First-principles data

Calculations on the P(N) defect (site 4 of 4) in Ta7NbN8 (space group C2, no. 5) (1-in-24 replacement) with hybrid DFT (HSE06) yield an energy of substitution of 3.00 eV. Calculations on Ni substituting for Ag in KNa2Ag3P2 (space group R-3m) (1 in 12) with DFT (r2SCAN) yield a unit-cell parameter a of 5.639 angstrom, a cell length c of 19.86 angstrom, an average distance from the dopant site to its 2 nearest neighbors of 2.216 angstrom and a relative change in volume per atom of -1.617 %. Calculations on the (010) surface of CaPb2Te3 (space group Immm) (16.0 Å film) with DFT (r2SCAN) yield an IP of 4.69 eV. With TM, we obtain for HfTi4N5 (space group I4/mmm, no. 139) a N(E) within ~0.2 eV of EF of 0.419 states/eV per atom. Calculations on Mn3Ge2 (space group R-3m, no. 166) with DFT-PBEsol yield an E_form of -0.14 eV per atom. With DFT (r2SCAN), we obtain for Pd8Se7S (space group P1, no. 1) a V/N of 19.7 Å³ per atom. With mBEEF, we obtain for a neutral Mg-on-Zr antisite (next to 12 Zr) in MgZr3 (space group P4/mmm) (36-atom cell) a N(E) within ~0.4 eV of EF of 0.996 states/eV per atom. With DFT (r2SCAN), we obtain for the C(N) defect in Ti3AuN (space group Cmcm, no. 63) (1-in-6 replacement) an energy of substitution of 1.89 eV. Calculations on Hf substituting for Sc (12-fold site) in Sc6ZnTe2 (space group P-62m) (1 in 18) with hybrid DFT (HSE06) yield a N(E) within ~0.4 eV of EF of 0.703 states/eV per atom. With hybrid DFT (HSE06), we obtain for a (010)-oriented CsRbIn2O2 surface (space group Cm, no. 8) (5.3 Å thick film) (remark: doubtful: the cells may differ in a second way, such as a distortion that only some of them made, so their differences needn't come from the stated change) a calculated energy band gap of 1.14 eV. Calculations on Zr6N6TeS2 (space group P-31m) with PET-OMAD-S (machine-learned potential) yield an aggregate shear-wave velocity VS of 3.608 km/s and a ΘD (elastic) of 485.4 K. With DFT-PBEsol, we obtain for C substituting for N (next to 3 Nb and 3 Ta) in TaNbVN3 (space group P3m1) (16.7% C) (remark: doubtful: two programs disagree under PBEsol) a real refractive index (589 nm) of 4.475, a k (589 nm) of 2.096 and a k (193 nm) of 2.501. With DFT (r2SCAN), we obtain for the Nb(Hf) defect (13-fold site) in Hf4Pd (space group I4/mmm, no. 139) (1-in-20 replacement) an energy of substitution of 0.59 eV. Calculations on In8PoS7Se4 (space group Cm, no. 8) (near configuration) with DFT (r2SCAN) yield a pairwise interaction energy ΔE_int (positive = repulsive) of 0.380 eV. Calculations on the Zn(Ge)^{0} defect (site 3 of 3) in Ca2Zn3GaGe4 (space group P-4m2, no. 115) (30 atoms/cell) with DFT (r2SCAN) yield an avg. 1NN radial relaxation around the defect (+ outward, − inward) of -0.070 angstrom and a max. displacement of host atoms of 0.110 angstrom. Calculations on Mg2CdHgTe4 (space group P3m1, no. 156) with DFT (r2SCAN) yield a calculated widest band gap in the vicinity of the Fermi level of 0.957 eV and a calculated HOMO-LUMO gap of 0.957 eV. Calculations on PbCd3SeS3 (space group Cm) with DFT (r2SCAN) yield an E_form of -0.70 eV per atom. With PET-OMat-S (machine-learned potential), we obtain for Ba2AgAuAs2 (space group P-6m2) a polycrystalline shear modulus in the Voigt-Reuss-Hill approximation of 28.17 GPa, a Young's modulus E in the Hill approximation of 70.83 GPa, a C11 of 105.3 GPa, a C12 of 36.69 GPa, a C13 of 25.96 GPa and a C33 of 65.14 GPa. With DFT (r2SCAN), we obtain for the Nb(W) defect in WMo5Co7 (space group R3m, no. 160) (1-in-4 replacement) (remark: doubtful) a total magnetic moment per cell of 46.01 Bohr magnetons. Calculations on Ba3Mg2Al7 (space group C2/m) with DFT-PBEsol yield a N(E) within ~0.4 eV of EF of 0.445 states/eV per atom. With SevenNet-l3i5 (machine-learned potential), we obtain for Au6CuSn12 (space group R-3, no. 148) a compression modulus of 56 GPa. Calculations on HfTi4MoSi4 (space group P4/m) with mBEEF yield an E_form of -0.69 eV per atom. With DFT (r2SCAN), we obtain for MnFe2Al3 (space group P4/mmm) (remark: doubtful: it relaxed to a cell whose proportions differ from the given one's by over 8%) a softest optical mode frequency at q = 0 (negative if unstable) of 130.4 1/cm. With DFT-PBEsol, we obtain for the V(Ni)^{0} defect (6-fold site) in PtNi5Se8 (space group I-4m2, no. 119) (28-site supercell, all Δμ = 0 relative to the elemental phases) a formation energy E_f of 1.73 eV. Calculations on wolframite-type MgMoO4 (space group P2/c) with RS-DDH yield a calculated widest band gap in the vicinity of the Fermi level of 4.684 eV and a calculated HOMO-LUMO gap of 4.684 eV. Measurements on MgMoO4 (C2/m) find a band gap of 4.97 eV (single crystal, optical absorption edge). With r²SCAN+SOC, we obtain for the As(N) defect in rock-salt HfN (space group Fm-3m, no. 225) (1-in-27 replacement) a N(E) within ~0.4 eV of EF of 0.288 states/eV per atom. Calculations on Cd3S2Se (space group C2/c, no. 15) with PET-OMAD-S+D3(BJ) (machine-learned potential) yield an E_form of -0.58 eV per atom. Calculations on the Mg(Sn)^{0} defect (site 3 of 4) in a sheet of MgSn4ZnO6 (36-site supercell, all Δμ = 0 relative to the elemental phases) with hybrid DFT (HSE06) yield a formation energy E_f of -2.36 eV. With PET-MAD-S 1.6 (machine-learned potential), we obtain for the Bi(W) defect (next to 6 Se) in TaWSSe3 (space group P3m1, no. 156) (1-in-6 replacement) (remark: doubtful: it includes the strain energy of another functional's geometry) an energy of substitution of 3.94 eV. With DFT (r2SCAN), we obtain for Mn2IrAl (space group F-43m, no. 216) a total magnetic moment per atom of 2.00 μB/atom. Calculations on the Pt(Al) defect in RuAl2 (space group Fddd, no. 70) (1-in-16 replacement) with DFT (r2SCAN) yield an energy of substitution of 1.66 eV. Calculations on the Hf(Ta) defect (next to 5 Pd and 9 Ta) in Ta5Pd2 (space group I4/mmm, no. 139) (1-in-25 replacement) with DFT-PBEsol yield a N(E) within ~0.4 eV of EF of 0.845 states/eV per atom.